| crystal | space group | system | expt. | theory | volume [Å³ per atom] |
|---|---|---|---|---|---|
| B2 titanium nickelide | - | - | TiNi (P21/m): volume 13.68 Å³/atom (diffraction) | r²SCAN | 13.4 |
| AuAg8In2Sb | Amm2 | +0.8% equibiaxial strain in (001) | - | MACE-MPA-0 (machine-learned potential) | 19.7 |
| BaSnN3 | Pm-3m | at 3 GPa | - | PET-MAD-S 1.6 (machine-learned potential) | 14.9 |
| Ta2O5 (ditantalum pentoxide) | Cmmm | - | Ta2O5 (Pmmm): volume 12.73 Å³/atom (diffraction) | r²SCAN | 13.8 |
| ordered Si0.5Ge0.25Sn0.25 | P-4m2 | +1.5% equibiaxial strain in (001) | - | LDA | 24.2 |
| RuCuAl2 | Cmme | uniaxial strain ε = +1.2% along [100] | - | MACE-MPA-0 (machine-learned potential) | 13.6 |
| natrite (disodium carbonate) | - | - | volume 11.56 Å³/atom (295 K, diffraction) | PBE | 12.0 |
| AgCu2Sn | Pmn21 | +1% equibiaxial strain in (001) | - | PET-OMAD-S (machine-learned potential) | 15.4 |